## InAlS₃ in Cc, No. 9
DFT-PBEsol results
formation energy: -0.80 eV/atom

## AlIn in P4/mmm, No. 123, (101) slab, 7.7 Å slab
DFT (LDA) results
remark: doubtful: it includes the strain energy of another functional's geometry
surface energy: 0.58 J/m2

## Ti₂Cl₃Br₃, Pb-for-Ti substitution in a sheet, sublattice concentration 1/8
r²SCAN+rVV10 results
net spin moment of the cell: 6 μB
largest spin moment on one atom: 0.811 μB

## K₂ClBr in R3̄m, No. 166, (101̄0) slab, 5.1 Å slab
MACE-MPA-0 (machine-learned potential) results
surface energy: 0.26 J/m2

## SnCdTe2 in R-3m, neutral Sn interstitial, 28-atom cell, from the pure elements
DFT-PBEsol results
formation energy: 1.72 eV

## rock salt silver(I) chloride, (110) slab, 15.4 Å slab
HSE06@PBE results
computed band gap: 2.41 eV
measured: bulk AgCl (Fm-3m): band gap = 3.25 eV

## hcp ruthenium metal in P6₃/mmc, No. 194
DFT-PBEsol results
density of states within about 0.2 eV of the Fermi level: 0.805 states/eV per atom
mean Fermi velocity: 6.706 10⁵ m/s

## Ag₅PS₄I₂ in Amm2, No. 38
DFT-PBE results
lattice constant a: 7.585 Å
lattice constant b: 11.32 Å
lattice constant c: 6.994 Å
density: 5.265 g/cm³
mean distance to the nearest neighbour: 2.399 Å
mean distance from I to its 3 nearest neighbours: 2.892 Å

## BGaAlP3 in Imm2, (010) surface, 5.4 Å film
DFT-r2SCAN results
work function: 5.46 eV

## Bi2Te2S in R-3m
PBE+D3(BJ) results
volume: 30.5 Å³/atom
measured: volume = 32.29 Å³/atom (diffraction)

## InGa₂Al₃As₆ in Cm, No. 8
DFT-PBEsol results
lattice constant a: 15.07 Å
lattice constant b: 4.049 Å
lattice constant c: 9.645 Å
density: 4.602 g/cm³
mean distance to the nearest neighbour: 2.462 Å
β of the conventional cell: 105.8 °

## HfZr₂TiO₈ in P1̄, No. 2
DFT-PBEsol results
volume: 12.0 Å³/atom

## tetradymite-type Sb2SeTe2 in R-3m, sheet, 3 layers
PET-MAD-S 1.6+D3(BJ) (machine-learned potential) results
cleavage energy: 0.35 J/m2

## InAlO₃ in R3c, No. 161
DFT-PBEsol results
elastic constant C33: 251.0 GPa
elastic constant C44: 93.60 GPa
highest zone-centre vibration of the computed cell: 676.4 cm⁻¹
Poisson's ratio (Hill average): 0.263
longitudinal speed of sound in a polycrystal: 7.165 km/s
transverse speed of sound in a polycrystal: 4.061 km/s

## InGa₂Sb₃ in P3m1, No. 156, As-for-Sb substitution (next to 3 Ga and 1 In), sublattice concentration 1/12
PET-MAD-S 1.6 (machine-learned potential) results
substitution energy: -0.10 eV

## theta-aluminium oxide
DFT-PBE results
lattice constant a: 11.93 Å
lattice constant b: 2.941 Å
lattice constant c: 5.671 Å
measured: a = 11.854, b = 2.904, c = 5.622 Å (neutron powder diffraction, on the paper's own axes)

## titanium monosilicide in Cmmm, No. 65, (100) slab, 10.9 Å slab
DFT-PBE results
density of states within about 0.2 eV of the Fermi level: 0.678 states/eV per atom

## CrFeRh₂ in Pmmm, No. 47, (110) slab, 4.2 Å slab
DFT-PBEsol results
remark: doubtful
mean distance to the nearest neighbour: 2.475 Å
distance between the film's outermost nuclei: 2.093 Å
shortest distance between two atoms: 2.474 Å

## HfZr2CN2 in P-3m1, neutral C vacancy, 24-atom cell, from the pure elements
DFT-PBEsol results
formation energy: 1.66 eV

## HfTiSi₂ in P2₁/m, No. 11, (010) slab, 7.4 Å slab
optB88-vdW results
computed band gap: 0.00 eV

## thallium metal in P6₃/mmc, No. 194, neutral O interstitial, 36-atom simulation cell, -1% equibiaxial strain parallel to (0001)
DFT-r2SCAN results
density of states within about 0.4 eV of the Fermi level: 0.443 states/eV per atom

## Li₂CdMn₃O₈ in R3̄m, No. 166, Pd-for-Li substitution, sublattice concentration 1/4
DFT-PBE results
remark: doubtful
net spin moment of the cell: 17 μB
largest spin moment on one atom: 2.488 μB

## gallium(II) selenide in P6₃/mmc, No. 194
DFT-PBEsol results
remark: doubtful
mean Fermi velocity: 6.800 10⁵ m/s

## antifluorite diberyllium boride in Fm3̄m, No. 225, (110) slab, 9.7 Å slab
PBEsol+D3(BJ) results
remark: doubtful: it includes the strain energy of another functional's geometry
surface energy: 2.79 J/m2